DFT results

Q: What does DFT-r2SCAN give for hafnon (HfSiO₄)?
A: The static relative permittivity is 11.6.
Experiment gives HfSiO4 (I41/amd) a static permittivity of 9.71 (powder, LCR meter at 1 MHz).

Task: estimate the DFT-r2SCAN result for cubic CrNaO₂ in Fd3̄m, #227.
Answer: largest site-resolved magnetic moment 2.43 μB, net magnetization 0.00 T and E(lowest non-FM order) − E(FM) -12 meV per magnetic atom

Q: What does r2SCAN+D4 give for monoclinic P₂NBrCl₆ in C2/c, #15?
A: The calculated smallest direct gap is 2.40 eV.

Q: What does DFT-r2SCAN give for tetragonal In₄IrSrLi in P4/mmm, #123?
A: The V/N is 24.3 A^3/atom.

Task: estimate the DFT-PBE result for rhombohedral Al₃RuSm₂ in R3̄m, #166.
Answer: mass per unit volume 6.70 g/cm³, formation energy ΔEcp relative to the most competing phases 16 meV/atom and density of states at the Fermi level 0.84 per eV per atom

Task: estimate the DFT-r2SCAN result for ZrPd2Zn in Fm-3m.
Answer: enthalpy of formation -0.67 eV per atom

Task: estimate the DFT-r2SCAN result for trigonal Sn₆Au₃Pd in P3m1, #156.
Answer: magnetic moment 0.00 μB per atom

Q: What does DFT-r2SCAN give for monoclinic Bi₂Ba₃TeO₉ in C2, #5?
A: The enthalpy of formation is -2.08 eV per atom.

Q: What does r2SCANh give for orthorhombic Hf₃YbO₇ in Cmcm, #63?
A: The magnetic moment is 0.00 μB per atom.

Task: estimate the DFT-PBE result for Li3Si in Cmmm.
Answer: enthalpy of formation -0.22 eV per atom

Task: estimate the HSEsol result for ThCr2Si2-type Zn₂BaP₂.
Answer: V/N 20.7 A^3/atom
Experiment gives Zn2BaP2 (I4/mmm) a volume of 21.37 Å³/atom (diffraction).

Q: What does DFT-r2SCAN give for rhombohedral Be₁₅Re₂Gd₂ in R3̄m, #166?
A: The largest site-resolved magnetic moment is 7.16 μB, the net magnetization is 0.00 T, the absolute DOS spin polarization at EF is 0.0 % and the E(lowest non-FM order) − E(FM) is -12 meV per magnetic atom.

Q: What does DFT-r2SCAN give for hexagonal NbRhBa₂O₆ in P6̄m2, #187?
A: The enthalpy of formation is -2.64 eV per atom.

Task: estimate the optB86b-vdW result for monoclinic InScHo₂O₆ in C2/m, #12.
Answer: V/N 12.1 A^3/atom

Q: What does r2SCAN+rVV10 give for RbNaPtTe2 in Pmmn?
A: The calculated smallest direct gap is 1.36 eV.

Q: What does r2SCAN+rVV10 give for CuMg2O2Cl2 in I4/mmm?
A: The mass per unit volume is 3.41 g/cm³, the formation energy ΔEcp relative to the most competing phases is 373 meV/atom and the cohesive energy is 4.00 eV per atom.

Q: What does r2SCAN+rVV10 give for rhombohedral PbTl₂Te₂ in R3m, #160?
A: The B0 is 25 GPa.

Task: estimate the DFT-HSE06 result for tetragonal CrMn₃O₄ in P4̄2m, #111.
Answer: Eg^HSE06 1.03 eV

Q: What does r2SCAN+U give for hexagonal MnOF₂ in P6/mmm, #191?
A: The mass per unit volume is 3.16 g/cm³, the formation energy ΔEcp relative to the most competing phases is 272 meV/atom and the density of states at the Fermi level is 0.35 per eV per atom.

Q: What does r2SCAN fit to orders give for monoclinic MoCrLiCl₇ in Pc, #7 (transition: Curie)?
A: The Curie–Weiss temperature ΘCW from exchange parameters fitted to magnetic orderings is -163 K and the magnon bandwidth W from a fit to the energies of magnetic configurations is 248 meV.

Task: estimate the DFT-r2SCAN result for ScBC2 in Amm2.
Answer: mass per unit volume 3.67 g/cm³, formation energy ΔEcp relative to the most competing phases 525 meV/atom, cohesive energy 6.37 eV per atom and density of states at the Fermi level 0.26 per eV per atom

Task: estimate the DFT-r2SCAN result for triclinic AuHgF₄ in P1̄, #2.
Answer: enthalpy of formation -1.28 eV per atom

Task: estimate the r2SCAN+rVV10 result for tetragonal ordered Mg₀.₄Hg₀.₂Zn₀.₄Se in I4̄m2, #119.
Answer: mass per unit volume 5.13 g/cm³, formation energy ΔEcp relative to the most competing phases 29 meV/atom and cohesive energy 3.07 eV per atom

Task: estimate the DFT-r2SCAN result for hexagonal ZnKAs in P6₃/mmc, #194.
Answer: enthalpy of formation -0.61 eV per atom

Q: What does DFT-r2SCAN give for cubic CuRbF₂ in Pa3̄, #205 (non-spin-polarized)?
A: The shear modulus is 5 GPa and the elastic modulus is 13 GPa.

Q: What does r2SCAN+rVV10 give for orthorhombic ordered In₀.₇₅Al₀.₂₅As₀.₅P₀.₅ in Pmc2₁, #26 (gap: HSE06, wavelength: 589, thickness: 500)?
A: The calculated Kane energy EP of the lowest direct interband transition is 4.31 eV.

Task: estimate the HSE06 with spin-orbit coupling result for monoclinic BePbF₄ in P2₁, #4.
Answer: calculated bandgap energy 6.35 eV

Task: estimate the DFT-r2SCAN result for hexagonal HfRbFrF₆ in P6₃mc, #186.
Answer: mass per unit volume 5.55 g/cm³ and formation energy ΔEcp relative to the most competing phases 22 meV/atom

Q: What does r2SCAN with independent particles and HSE06's gap, at long wavelengths give for orthorhombic AlLiSeBr₂ in C222₁, #20 (gap: HSE06, wavelength: 589, thickness: 500)?
A: The static refractive index in the independent-particle approximation is 1.86 and the static birefringence Δn (IPA) is 0.005.

Q: What does DFT-PBE give for Cs2AgTaS4 in Fddd?
A: The calculated bandgap energy is 2.32 eV.

Q: What does DFT-HSE06 give for tetragonal AgBa₂H₅ in P4/mmm, #123?
A: The enthalpy of formation is -0.32 eV per atom.

Q: What does DFT-PBE give for orthorhombic YBS₃ in Pna2₁, #33?
A: The enthalpy of formation is -1.23 eV per atom.